r2SCAN meta-GGA predicts that ordered RbLiSe0.25S0.25Te0.5 (I4mm, No. 107) has a bulk elastic modulus of 22 GPa.
GGA-PBEsol gives ordered Mg0.25Cd0.5Zn0.25Te (Cm, No. 8) a bulk elastic modulus of 42 GPa.
PET-OMat-S (machine-learned potential) gives AlBaGaTe4 (P4/nbm, No. 125) a bulk elastic modulus of 19 GPa.
r2SCAN meta-GGA gives NiRhTa5V (Pmm2, No. 25) a bulk elastic modulus of 223 GPa.
r2SCAN meta-GGA gives RuNi2Pt2Pd (I-4m2) (remark: doubtful) a bulk elastic modulus of 230 GPa.
PET-MAD-S 1.6 (machine-learned potential) gives GaMgRu (Amm2, No. 38) a bulk elastic modulus of 121 GPa.
GGA-PBEsol gives Ni3Ru5 (P-6m2, No. 187) a bulk elastic modulus of 293 GPa.
MACE-MPA-0 (machine-learned potential) predicts that Ga2SeSi (I-42d, No. 122) has a bulk elastic modulus of 54 GPa.
EAM (force field) predicts that Pd4Ni5 (I4/mmm) has a bulk elastic modulus of 152 GPa.
SevenNet-l3i5 (machine-learned potential) predicts that Au2ScSrZn2 (C2/m, No. 12) has a bulk elastic modulus of 57 GPa.
PET-MAD-S 1.6 (machine-learned potential) predicts that ZrIrAs (P-62m) has a bulk elastic modulus of 169 GPa.
EAM (force field) gives Al3PtTi2 (P63/mmc, No. 194) (remark: doubtful: it relaxed to a cell whose proportions differ from the given one's by over 8%) a bulk elastic modulus of 99 GPa.
PET-OMat-S (machine-learned potential) gives Cd4Ni2Pd (I4/mmm, No. 139) a bulk elastic modulus of 91 GPa.
When CaSiO3 (Pm-3m) is measured, the bulk modulus is 232 GPa (perovskite, 298 K, isothermal). MACE-MPA-0 (machine-learned potential) predicts that cubic calcium metasilicate perovskite has a bulk elastic modulus of 225 GPa.
optPBE-vdW gives ordered In2P0.5As0.5Bi (Amm2, No. 38) a bulk elastic modulus of 38 GPa.
GGA-PBEsol predicts that FLi3Te (Pm-3m, No. 221) has a bulk elastic modulus of 43 GPa.
PET-MAD-S 1.6+D3(BJ) (machine-learned potential) gives P2S6Ti (R3, No. 146) a bulk elastic modulus of 23 GPa.
HSE06 hybrid DFT predicts that CoCu3NiRuW2 (C2/m, No. 12) (remark: doubtful) has a bulk elastic modulus of 208 GPa.
GGA-PBEsol predicts that Ti5Mo3Al4N4 (P3m1) has a bulk elastic modulus of 178 GPa.
SevenNet-0 (machine-learned potential) predicts that RhPt3Zn4 (P4/mmm) has a bulk elastic modulus of 163 GPa.
r2SCAN meta-GGA gives CdO3Zn2 (Cmc21, No. 36) a bulk elastic modulus of 135 GPa.
GGA-PBEsol gives MoWCo3Pt4 (Cm) a bulk elastic modulus of 283 GPa.
r2SCAN meta-GGA gives MnAl3 (Fmmm) a bulk elastic modulus of 121 GPa.
MACE-MPA-0 (machine-learned potential) predicts that LaO6RuSb (P312, No. 149) has a bulk elastic modulus of 124 GPa.
PET-MAD-S 1.6 (machine-learned potential) gives AgIn3P2Te2 (P-4m2, No. 115) a bulk elastic modulus of 52 GPa.
HISS gives Li3AcAsP (C2/m) a bulk elastic modulus of 55 GPa.
GGA-PBEsol gives CoSiZr2 (Pmc21, No. 26) a bulk elastic modulus of 151 GPa.
PET-MAD-S 1.6 (machine-learned potential) gives Pb2Ru (P42/mnm, No. 136) a bulk elastic modulus of 76 GPa.
When AgCuO2 (C2/m) is measured, the bulk modulus is 118.2 GPa (high-pressure X-ray powder diffraction to 36 GPa). SevenNet-0 (machine-learned potential) predicts that AgCuO2 (I4122, No. 98) has a bulk elastic modulus of 117 GPa.
PET-MAD-S 1.6 (machine-learned potential) predicts that AsB5P2Sb2 (C2, No. 5) has a bulk elastic modulus of 135 GPa.
PET-OMAD-S (machine-learned potential) predicts that Al3Nb2Pt3 (Pmmn, No. 59) has a bulk elastic modulus of 177 GPa.
PET-OMAD-S (machine-learned potential) gives ordered In0.75Al0.25Sb0.75As0.25 (Pm, No. 6) a bulk elastic modulus of 45 GPa.